First-principles data

formula  space group  case  functional  remark  result  observed
BaMg₅Al₂  Immm  Al-site Zn, 1/16 substitution  HSE  -  DOS within ~0.4 eV of E_F 0.363 states/eV per atom  -
Co₂Pd₂Ni  I4mm  (110)-oriented surface, film thickness 3.7 Å  HSE  -  theoretical E_gap 0.0 eV  -
tetragonal KN₃  -  -  LDA  -  polycrystalline shear modulus in the Voigt-Reuss-Hill approximation 17.11 GPa; modulus of elasticity (Hill average) 44.18 GPa; C11 66.13 GPa; C12 31.32 GPa; C13 21.79 GPa; C33 44.93 GPa  C13 = 11.7 GPa (ultrasonic), C33 = 32.3 GPa (ultrasonic)
InAl₃BP₅  Cm  -  PET-OMat-S (machine-learned potential)  -  V/N 20 Å³/atom  -
Cs2NaNbOF5  I4mm  Ta substituting for Nb, 1 in 4  WC  doubtful: it includes the strain energy of another functional's geometry  energy of substitution 0.0 eV  -
Lu2Sn2O7  Fd-3m  -  r²SCAN  -  unit cell dimension a 10.30 Å  a = 10.294 Å (pyrochlore)
Pd₇Cu₄Ga  P3̄m1  -  r2SCAN+rVV10  -  V/N 14 Å³/atom  -
Ti₄SiC₂As  P6̄m2  (112̄0)-oriented surface, film thickness 7.7 Å  r²SCAN  -  workfunction 3.8 eV  -
MgLaPd₂Ga  I4̄m2  Ga-site Si, 1/5 substitution  GGA-PBEsol  -  DOS within ~0.4 eV of E_F 0.599 states/eV per atom  -
TiNbCo₁₆  C2/m  -  GGA-PBEsol  -  heat of formation -0.1 eV atom⁻¹  -
Pt4S3Se5  Pm  sheet, 2 layers  r2SCAN+D3(BJ)  -  cleaving energy 0.5 J/m²  -
Sr₂BeP₂  Cmc2₁  -  GGA-PBEsol  -  B_0 49 GPa  -